## Na₄S₅Zn₃ [Pnma, no. 62]
DFT-r2SCAN results
net magnetic moment μ: 0.00 μB per atom

## Cs₂HfO₁₂Te₃ [R3̄m, no. 166]
DFT-r2SCAN results
largest eigenvalue of κ_lat (r2SCAN, phonon BTE, T = 300 K): 5.08 W/(m·K)

## Cr₈Fe₃MgO₁₆ [P4̄m2, no. 115]
r2SCAN+U results
remark: without scattering by spins
lattice thermal conductivity along the a axis at 300 K from the Boltzmann transport equation with r2SCAN+U: 18.65 W/(m·K)
b-axis κL at 300 K from the phonon BTE with r2SCAN+U: 18.65 W/(m·K)
lattice thermal conductivity along the c axis at 300 K (BTE, r2SCAN+U): 17.74 W/(m·K)
r2SCAN+U Boltzmann-transport lattice thermal conductivity κl along the highest-κ direction at 300 K: 18.65 W/(m·K)
average κL at 300 K without isotope scattering (r2SCAN+U, phonon BTE): 18.47 W/(m·K)

## rock-salt calcium oxide
r2SCAN+rVV10 results
κL along a at 300 K (BTE, r2SCAN): 31.82 W/(m·K)
κL along b at 300 K (r2SCAN, phonon BTE): 31.82 W/(m·K)
κL along c at 300 K (r2SCAN-BTE): 31.82 W/(m·K)
phonon MFP at 50% of cumulative κL at 300 K from the Boltzmann transport equation with r2SCAN: 34.9 nm
isotropic average of the lattice thermal conductivity tensor at 300 K without isotopic disorder (phonon Boltzmann equation, r2SCAN meta-GGA): 33.37 W/(m·K)
fractional four-phonon contribution to the inverse lifetime of heat-carrying phonons at 300 K from Boltzmann transport theory at the r2SCAN level: 9.8 %
lab value: thermal conductivity = 14 W/(m K) (ceramic, pore-free), thermal conductivity = 30 W/(m K) (300 K)

## In8SiO14 [Pmc21]
r2SCAN with independent particles and HSE06's gap, where absorption reaches 1 per μm results
absorption onset (α = 1 μm⁻¹): 2.80 eV

## T2-Al₂C₂Mg [P3̄m1, no. 164]
r2SCAN, on the structure from HSE06 results
r2SCAN electronic dielectric constant ε∞: 7.26

## Au [Fm-3m]
r2SCAN, with independent particles results
extinction coefficient κ of the film at a wavelength of 365 nm: 2.23
optical constant n of the film at a wavelength of 365 nm: 1.88

## Cu2TiSe3 [C2/m]
an optimally tuned hybrid (PBE-based) results
tuned short-range Fock exchange fraction α: 27.0 %
mean-square spread of the Wannier orbital chosen for optimal tuning: 2.49 Å²

## Pd₂SrZn₂ [I4/mmm, no. 139]
DFT-r2SCAN results
charge-current spin polarization Pj (majority spin positive): 0.00 %
minimum directional plasma frequency: 3.53 eV
largest principal value of the plasma frequency tensor: 4.64 eV
ρλ product: 19.2 10⁻¹⁶ Ω m²
ρ × λ (best axis): 17.5 10⁻¹⁶ Ω m²
resistivity scaling figure of merit ρ0 × λ (worst axis): 24.0 10⁻¹⁶ Ω m²

## U2RuC2 [I4/mmm]
DFT-r2SCAN results
ρ_calc: 13.40 g/cm3
energy relative to competing phases: -41 meV atom⁻¹
E_coh: 6.82 eV/atom
density of states at the Fermi energy: 0.43 per eV per atom

## defect chalcopyrite CdGa2S4 [I-4], temperature: 300
Boltzmann equation in r2SCAN results
r2SCAN direction-averaged lattice thermal conductivity κL at 300 K: 7.46 W/(m·K)
lowest principal lattice thermal conductivity at 300 K from the phonon Boltzmann equation with r2SCAN force constants: 7.39 W/(m·K)
ratio of maximum to minimum directional lattice thermal conductivity at 300 K from the Boltzmann transport equation with the r2SCAN functional: 1.03
average relative linewidth ⟨Γ/ω⟩ at 300 K from the r2SCAN phonon Boltzmann equation: 1.03 %
ratio of coherence conductivity κc to total lattice thermal conductivity κL at 300 K (BTE with the r2SCAN functional): 0.82 %

## AlCu₂InO₄ [P3̄m1, no. 164]
PBEsol, with the gap widened to HSE06's results
high-frequency dielectric constant with the band gap corrected to the HSE06 value: 4.7
static relative permittivity εr with the bandgap opened to match HSE06: 8.7

## Ba₃CdGa [Cmcm, no. 63]
r2SCAN+rVV10, from the Fermi surface results
mean plasma energy ħω_p: 2.69 eV

## Sc2RhCu [Pmma]
DFT-r2SCAN results
calculated energy gap: 0.00 eV

## SrTi2O5 [Cmcm], gap: HSE06, wavelength: 589, thickness: 500
r2SCAN with independent particles and HSE06's gap, where absorption reaches 1 per μm results
absorption onset (α = 1 μm⁻¹): 4.00 eV

## FeCoSi [Pnma]
DFT-r2SCAN results
ρ_calc: 7.17 g/cm3
energy relative to competing phases: 130 meV atom⁻¹
E_coh: 4.94 eV/atom
density of states at the Fermi energy: 0.63 per eV per atom